According to DFT (PBE), the AuCd-type MoPt(100) surface has a surface energy of 2.3 J/m².
According to rev-vdW-DF2 (on a learned potential's structures, which DFT didn't relax again where its forces were small, with any size correction from that potential's own relaxations), LiScO2 in I41/amd (ion: Li, by: vacancy, directions: 3) has a migration barrier for Li by vacancies in all three directions of 0.79 eV.
At the DFT code (r2SCAN) level, the CdS/GaInAs₂ heterostructure with a cation-first interface and +0% strain in GaInAs₂ (remark: positive if it keeps its carrier in the second material) shows a valence band offset of 1.45 eV and a conduction band offset of -0.143 eV.
According to r2SCAN+rVV10, K6SbCl3 in Pmn21 has a formation energy of -1.5 eV per atom.
According to DFT (r2SCAN), CoIrP in No. 129 has a volume of 13 Å³ per atom.
According to DFT (r2SCAN), Zn₃S₂F₂ in No. 8 has a volume of 22 Å³ per atom.
At the DFT (r2SCAN) level, Rb2Sn2O3 in Pmma shows a volume of 23 Å³ per atom. Experimentally, Rb2Sn2O3 (R-3m) has a volume of 23.07 Å³/atom (diffraction).
According to DFT (r2SCAN), Ni3Sn-type LaAl3 in P63/mmc has a formation energy of -0.5 eV per atom. Measurements on it find a formation enthalpy of -176 kJ/mol (powder, direct calorimetry).
At the DFT (r2SCAN) level, magnesium peroxide in No. 205 shows a bulk modulus of 143 GPa.
According to r2SCAN+rVV10, Ti3As2S6 in R-3m has a volume of 21 Å³ per atom.
At the VASP (PBE) level, the Ir-first type-A CoSi₂ contact to 3 × 10²⁰ cm⁻³ doped Si shows a Fermi level's depth in the slab's own bands of 0.00 eV, a log10 of the n-type contact resistivity of -9.36 Ω cm² and a log10 of the p-type contact resistivity of -8.49 Ω cm².
According to DFT (PBE), the CaAu₂(010) surface in No. 74 has a surface energy of 0.8 J/m².
At the DFT (r2SCAN) level, NiAs-type nickel bismuthide shows a magnetic moment of 0.0 μB per atom.
At the HSE (33% exact exchange) defect energies in mass action level, 10^19.5 cm⁻³ Li-doped CuI from growth at 350 °C and anion share 0.8 shows a log10 of the holes per cm³ of 20.27, a log10 of the solubility per cm³ of 20.74 and a supersaturation of -0.153 eV.
According to our DFT code (LDA), Pt on BO2-ended BaZrO3 at −2% strain, with Ca and Ti in its skin, Ir first has a work of separation of 3.79 J/m².
At the DFT (PBE) level, NbS2 in P63/mmc shows a density of 3.96 g/cm³, an energy above competing phases of -15 meV/atom, a cohesive energy of 5.43 eV/atom and a states at Fermi level of 0.94 per eV per atom. In the lab, it shows a density of 4.41 g/cm³ (hexagonal). In the lab, NbS2 (phase not stated) shows a cohesive energy of 5.68 eV per atom.
At the DFT (r2SCAN) level, HfZr₂ in No. 187 (nonmagnetic calculation) shows a density of 8.74 g/cm³, a cohesive energy of 5.88 eV/atom and a states at Fermi level of 0.882 per eV per atom.
According to DFT (r2SCAN), Co₂PbP₂ in No. 139 has a volume of 17 Å³ per atom.
At the DFT code (PBE-D3) level, GeH2(OMe)2, 200 °C shows a saddle energy on oxide of 0.26 eV, a reaction energy on oxide of -0.15 eV, a log10 of the selectivity for oxide of 0.13 and a log10 of the exposure that coats the hole, in Pa·s of 5.24.
According to hybrid DFT (HSE06), Mo₂SeCl₂ in No. 63 has a theoretical band gap of 1.6 eV.
According to HSE06, with the vacuum from r2SCAN+rVV10, the (100) surface of PCl5 in P4/n has an ionisation energy by HSE06 of 7.37 eV and an electron affinity by HSE06 at the most stable face of 4.05 eV.
At the hybrid DFT (HSE06) level, KErTe2 in R-3m (remark: 4f levels left out) shows a theoretical band gap of 2.0 eV.
At the DFT (r2SCAN) level, CaPdGa in No. 62 shows a density of 5.94 g/cm³, a cohesive energy of 3.78 eV/atom and a states at Fermi level of 0.496 per eV per atom.
At the DFT (r2SCAN) level, hexagonal lithium peroxide shows a density of 2.39 g/cm³, an energy above competing phases of -34 meV/atom and a cohesive energy of 3.74 eV/atom. In the lab, it shows a density of 2.26 g/cm³.